Calculated properties

formula  space group  system  measured  method  remark  result
SnGeO2  No. 36  -  -  MS2  -  hole eff. mass (directional harmonic avg.) 0.948 m0
SnSe2 (tin(IV) selenide)  -  freestanding sheet, ε_biax = +6% in plane  -  DFT (PBE)  -  hole eff. mass (directional harmonic avg.) 1.789 m0; strain energy 62.06 meV per atom; mean in-plane 2D stress (positive = tensile) 3.277 N/m
zinc blende carborundum  -  [001] axis strained uniaxially by -1%  unstrained SiC (3C, F-43m): hole mass 0.45 m_e  DFT-LDA  -  hole eff. mass (directional harmonic avg.) 0.493 m0
PbTiO2Te  No. 99  -  -  DFT (PBEsol)  -  hole eff. mass (directional harmonic avg.) 0.485 m0
AlB5N6  No. 189  [1-100] axis strained uniaxially by -4.5%  -  GFN1-xTB (tight binding)  doubtful  hole eff. mass (directional harmonic avg.) 1.034 m0
KAgO  No. 139  -  -  r2SCAN meta-GGA  doubtful  hole eff. mass (directional harmonic avg.) 3.334 m0
Hg2MgS2Se  I-4m2  -  -  DFT (PBEsol)  doubtful: the gap is so narrow that the bands may be inverted  hole eff. mass (directional harmonic avg.) 0.101 m0
ScInN2  C2/m  +0.5% biaxial strain in the (001) plane  -  DFT-LDA  doubtful  hole eff. mass (directional harmonic avg.) 0.580 m0
MgZn4Te5  No. 160  -  -  r2SCAN+D3(BJ)  -  hole eff. mass (directional harmonic avg.) 0.279 m0
SiO2 (silicon dioxide)  No. 5  -  -  r2SCAN+D4  doubtful  hole eff. mass (directional harmonic avg.) 4.676 m0
ScNiSb  No. 216  lattice parameters set to YNiSb values  -  DFT (PBE)  doubtful: the gap is so narrow that the bands may be inverted  hole eff. mass (directional harmonic avg.) 0.313 m0
Sn2SiGeO8  No. 71  -2.25% biaxial strain in (001), no Poisson relaxation  -  DFT (PBEsol)  -  hole eff. mass (directional harmonic avg.) 1.326 m0; strain energy 24.81 meV per atom; average in-plane stress (tensile positive) -17.44 GPa
GaAlN2  No. 160  -  -  DFT (PBE)  -  hole eff. mass (directional harmonic avg.) 0.495 m0
GaAl3B2P6  No. 8  -4.5% biaxial strain in (100), no Poisson relaxation  -  DFT (PBE)  -  hole eff. mass (directional harmonic avg.) 0.408 m0; strain energy 54.91 meV per atom; average in-plane stress (tensile positive) -12.19 GPa
Ge3Si3N8  R3  -  -  DFT-LDA  doubtful  hole eff. mass (directional harmonic avg.) 1.402 m0
NbS2I2  -  sheet  -  DFT (PBEsol)  doubtful  hole eff. mass (directional harmonic avg.) 1.642 m0
CrI2 (chromium diiodide)  -  freestanding sheet  -  revPBE  doubtful  hole eff. mass (directional harmonic avg.) 0.729 m0
gamma-trisilicon tetranitride  -  -2.4% (001) biaxial strain  -  GFN1-xTB (tight binding)  -  hole eff. mass (directional harmonic avg.) 0.848 m0; strain energy 17.79 meV per atom; average in-plane stress (tensile positive) -13.72 GPa
PbGeO2  -  sheet  -  DFT (PBE)  -  hole eff. mass (directional harmonic avg.) 1.853 m0
Te2Ta2O9  No. 43  -  -  r2SCAN meta-GGA  doubtful  hole eff. mass (directional harmonic avg.) 1.382 m0
MgCdZn2Te4  No. 6  -1.5% (001) biaxial strain  -  PBE+D3  -  hole eff. mass (directional harmonic avg.) 0.245 m0
Ga3ScAl2N6  No. 157  -0.5% (0001) biaxial strain  -  DFT (PBE)  -  hole eff. mass (directional harmonic avg.) 1.917 m0
ScAsO4 (scandium orthoarsenate)  No. 82  -  -  r2SCAN meta-GGA  doubtful  hole eff. mass (directional harmonic avg.) 3.418 m0
HfZrTiSiO8  No. 3  -1% (100) biaxial strain  -  DFT (PBEsol)  doubtful  hole eff. mass (directional harmonic avg.) 2.705 m0
Zn2HfSiO6  No. 146  -  -  WC  -  hole eff. mass (directional harmonic avg.) 3.158 m0
YSc2AlN4  No. 139  -  -  DFT (PBE)  -  hole eff. mass (directional harmonic avg.) 0.387 m0
cubic perovskite cesium lead tribromide  -  -  CsPbBr3 (Pnma): hole mass 0.24 m_e (single crystal, angle-resolved photoelectron spectroscopy)  LAK  -  hole eff. mass (directional harmonic avg.) 0.209 m0
B2NP  Pmm2  at 1.5 GPa  -  rev-vdW-DF2  doubtful  hole eff. mass (directional harmonic avg.) 0.477 m0
MgTaNbO6  No. 102  -  -  mBJ  -  hole eff. mass (directional harmonic avg.) 2.198 m0
Mg2GeSiO6  No. 9  -  -  r2SCAN meta-GGA  -  hole eff. mass (directional harmonic avg.) 2.323 m0
TiSiO4 (titanium orthosilicate)  No. 13  under 8 GPa  -  DFT (PBEsol)  doubtful  hole eff. mass (directional harmonic avg.) 1.557 m0
Sn3N4  P31c  -  -  r2SCAN meta-GGA  doubtful  hole eff. mass (directional harmonic avg.) 1.494 m0